Q: What does r2SCAN meta-GGA give for Ti₂Ga (001) (#63) (thickness t = 11.3 Å)?
A: The surface formation energy is 1.97 J/m2.

Q: What does r2SCAN meta-GGA give for a Nb atom occupying a vanadium lattice site (Nb_V) (next to 4 Al and 8 V) in V₅Al₃ (#12) (site fraction 1/20)?
A: The mean density of states in a window of roughly ±0.4 eV centred on EF is 0.795 states/eV per atom.

Task: estimate the HSE06 hybrid DFT result for the (110) surface of Hg2STe (I-42d) (4.4 Å film).
Answer: VBM depth below vacuum 5.72 eV

Task: estimate the optPBE-vdW result for a neutral Y vacancy defect (Va_Y) in YV₂Al₄ (#139) (28-atom simulation cell).
Answer: mean density of states in a window of roughly ±0.4 eV centred on EF 0.775 states/eV per atom

Q: What does DD-PBE0 give for wurtz-stannite AgCd₂GaSe₄?
A: The calculated largest energy gap near the Fermi level is 1.101 eV and the calculated energy gap between occupied and unoccupied states is 1.101 eV.
Experimentally, it has a band gap of 1.7 eV (293 K, optical absorption edge).

Task: estimate the GGA-PBEsol result for Mg₂HfO₄ (100) (#12) (thickness t = 5.3 Å).
Answer: conduction band minimum below the vacuum level 2.12 eV

Q: What does DD-RSH-CAM give for a neutral Se vacancy defect (Vac_Se) (next to 1 Mg and 3 Zn) in Mg₂Zn₄S₃Se₃ (#8) (48-atom simulation cell)?
A: The calculated largest energy gap near the Fermi level is 3.252 eV and the calculated energy gap between occupied and unoccupied states is 3.252 eV.

Task: estimate the PBEsol+DMFT result for hcp Co (P63/mmc).
Answer: largest lasting magnetic moment of any d shell in the paramagnetic regime 0.637 Bohr magnetons and maximum equal-time d-shell moment 1.582 Bohr magnetons

Task: estimate the DFT-LDA result for Hf₂IrAl₃ (101̄0) (#194) (thickness t = 9.0 Å).
Answer: WF 3.69 eV

Task: estimate the MS1 result for Ni₂CuIn (100) (#139) (thickness t = 3.8 Å) (remark: doubtful: it includes the strain energy of another functional's geometry).
Answer: surface formation energy 1.57 J/m2

Q: What does PBEsol+SOC give for Ti₃Cr₅ (#229) (remark: doubtful)?
A: The net magnetic moment μ is 0.28 μB/atom.

Q: What does HSEsol give for In₂Ga₂BAs₅ (010) (#8) (thickness t = 5.9 Å)?
A: The calculated bandgap is 0.74 eV.

Task: estimate the HSE06 hybrid DFT result for the (010) surface of MgPb3S3Se (Cm) (10.2 Å film).
Answer: conduction band minimum below the vacuum level 3.72 eV

Task: estimate the HISS result for Au₃AgSn₃ (101̄1) (#148) (thickness t = 12.9 Å).
Answer: WF 4.45 eV

Task: estimate the r²SCAN+rVV10 result for a neutral Pt vacancy defect (Vac_Pt) in Sr₂PtH₄ (#139) (pure-element reservoirs, 35-atom supercell).
Answer: defect formation energy 2.10 eV

Q: What does r²SCAN+SOC give for SrCuGaN (100) (#129) (thickness t = 11.2 Å) (remark: doubtful: it includes the strain energy of another functional's geometry)?
A: The surface formation energy is 1.01 J/m2.

Q: What does r2SCAN meta-GGA give for a Cl atom occupying an I lattice site (Cl_I) in a sheet of ordered AuBr₀.₅I₀.₅ (site fraction 1/9) (remark: doubtful)?
A: The VBM depth below vacuum is 5.11 eV.

Q: What does SOGGA give for a Zr atom occupying a Nb lattice site (Zr_Nb) (next to 2 Al, 6 Mo and 6 Nb) in Nb₆Mo₅Al (#12) (site fraction 1/12)?
A: The substitution energy is 0.21 eV.

Q: What does r2SCAN meta-GGA give for ordered TaAs₀.₅P₀.₅ (#8)?
A: The volume per atom is 16.6 Å^3/atom.

Q: What does rVV10 give for YTa₇Se₄ (#38) (middle impurity pair) (remark: doubtful)?
A: The pair interaction energy (negative = attractive) is 0.108 eV.

Task: estimate the HSE06 hybrid DFT result for CoPt₃ (112̄0) (#166) (thickness t = 4.1 Å) (remark: doubtful: it includes the strain energy of another functional's geometry).
Answer: surface formation energy 2.01 J/m2

Task: estimate the HSE06 hybrid DFT result for the (10-10) surface of NiAs-type NbS (P63/mmc) (14.1 Å film) (remark: doubtful: it includes the strain energy of another functional's geometry).
Answer: surface formation energy 0.89 J/m2

Q: What does GGA-PBEsol give for ZrRuRhGa (#216)?
A: The formation enthalpy is -0.77 eV/atom.

Task: estimate the GGA-PBEsol result for Sr₃SnTe₄ (#25).
Answer: calculated bandgap 0.88 eV